DFT-HSE06 predicts that GaAlAsP (R3m, no. 160) has a calculated band gap of 1.94 eV. DD-RSH-CAM with spin-orbit coupling predicts that Ga2Ge4O10(O2) (P-1) has a calculated band gap of 6.75 eV. GW (G0W0@r²SCAN) predicts that SrTa6O16 (Amm2, no. 38) (start: r²SCAN) has a calculated band gap of 4.19 eV. In experiments on CaTe (Fm-3m), the optical gap is 4.1 eV. DFT-HSE06 gives CaTe (F-43m) a calculated band gap of 3.87 eV. DFT-HSE06 predicts that Zn3Mn9O16 (P-4m2, no. 115) has a calculated band gap of 2.81 eV. DFT-HSE06 predicts that Bi2In2Se5 (P3m1) has a calculated band gap of 0.80 eV. rev-vdW-DF2 predicts that chalcopyrite CaGeN2 has a calculated band gap of 2.72 eV. DFT-HSE06 gives AgCuHgSiS4 (I-4) a calculated band gap of 1.50 eV.